First-principles data

[PBEsol] Pb2HfNbO6 [P4/mmm, no. 123], biaxial ε_∥ = -1.2%, (110) plane: DOS near E_F (about ±0.2 eV) = 0.425 states/eV per atom, strain-induced change in total energy = 5.100 meV atom⁻¹, mean biaxial stress (tension positive) = -4.823 GPa
[LAK] SrPd2Sb2 [P4/nmm], on the lattice of LaPd2Sb2: DOS near E_F (about ±0.2 eV) = 0.438 states/eV per atom
[LDA] MoAs [P63/mmc]: DOS near E_F (about ±0.2 eV) = 0.520 states/eV per atom, Fermi velocity averaged over the Fermi surface = 5.190 10⁵ m/s
[PBEsol] Cu [Fm-3m, no. 225]: DOS near E_F (about ±0.2 eV) = 0.298 states/eV per atom, Fermi velocity averaged over the Fermi surface = 10.87 10⁵ m/s, modulus of rigidity (Hill average) = 60.38 GPa, VRH-averaged elastic modulus E = 161.9 GPa, C11 = 210.7 GPa, C12 = 149.0 GPa; vs observed: shear modulus = 48.3 GPa (293 K, isotropic aggregate), Young's modulus = 129.8 GPa (298 K, OFHC grade), C11 = 171 GPa (single crystal, 298 K), C12 = 122.5 GPa (fcc, single crystal, 298 K)
[PBE] ordered HgS0.5Te0.5 [P4/mmm, no. 123] (remark: doubtful): DOS near E_F (about ±0.2 eV) = 0.506 states/eV per atom
[vdW-DF-C09] Al2NiAg [R3m, no. 160], cell parameters taken from Co2NiAg: DOS near E_F (about ±0.2 eV) = 0.386 states/eV per atom, Fermi velocity averaged over the Fermi surface = 6.046 10⁵ m/s
[PBE] MnZnO2 [Pmc2_1, no. 26] (remark: doubtful): DOS near E_F (about ±0.2 eV) = 0.063 states/eV per atom, spin polarization around the Fermi energy = 74.83 %
[PBEsol] Ta [Im-3m]: DOS near E_F (about ±0.2 eV) = 1.306 states/eV per atom, Fermi velocity averaged over the Fermi surface = 6.127 10⁵ m/s, modulus of rigidity (Hill average) = 70.35 GPa, VRH-averaged elastic modulus E = 189.8 GPa, C11 = 291.1 GPa, C12 = 168.4 GPa; vs observed: shear modulus = 69.2 GPa (bcc), Young's modulus = 186 GPa (body-centered cubic, 298 K), C11 = 260.9 GPa (single crystal, 300 K, adiabatic), C12 = 161 GPa (bcc)
[LAK] tetrataenite (NiFe), under uniaxial strain of +1.5% in the [001] direction, other dimensions fixed: DOS near E_F (about ±0.2 eV) = 0.607 states/eV per atom, Fermi velocity averaged over the Fermi surface = 5.049 10⁵ m/s, spin polarization around the Fermi energy = -57.90 %, maximum site-projected spin moment = 3.038 Bohr magnetons; vs observed: unstrained NiFe (alloy, Fm-3m): ordered moment = 2.6 μB (for Fe, neutron diffuse scattering)
[PBE] PdNiBi2 [P-3m1]: DOS near E_F (about ±0.2 eV) = 0.607 states/eV per atom, Fermi velocity averaged over the Fermi surface = 6.434 10⁵ m/s
[PBEsol] FeNiZnPb [P4mm]: DOS near E_F (about ±0.2 eV) = 0.850 states/eV per atom, Fermi velocity averaged over the Fermi surface = 2.368 10⁵ m/s, spin polarization around the Fermi energy = -59.80 %, maximum site-projected spin moment = 2.594 Bohr magnetons
[revPBE] HfZrNbN3 [I4mm, no. 107]: DOS near E_F (about ±0.2 eV) = 0.359 states/eV per atom
[PBEsol] NbMoTiVSi4 [Pmm2, no. 25], biaxial ε_∥ = -1.2%, (010) plane: DOS near E_F (about ±0.2 eV) = 0.538 states/eV per atom, strain-induced change in total energy = 3.140 meV atom⁻¹, mean biaxial stress (tension positive) = -2.885 GPa
[PBEsol] TiTa [Cmmm, no. 65]: DOS near E_F (about ±0.2 eV) = 1.713 states/eV per atom, Fermi velocity averaged over the Fermi surface = 3.659 10⁵ m/s, structural energy difference relative to the P-6m2 form = -96.43 meV atom⁻¹
[r2SCAN] PdNiZn2 [Pmmm], +3.6% shear strain between [100] and [001]: DOS near E_F (about ±0.2 eV) = 0.268 states/eV per atom, Fermi velocity averaged over the Fermi surface = 8.087 10⁵ m/s, strain-induced change in total energy = 3.180 meV atom⁻¹, shear stress = 2.383 GPa
[GFN1-xTB (tight binding)] NbWS4, sheet, +3.6% biaxial strain in its plane: DOS near E_F (about ±0.2 eV) = 0.932 states/eV per atom, strain-induced change in total energy = 23.81 meV atom⁻¹, average in-plane stress σ_2D (+ tensile, − compressive) = 3.082 N/m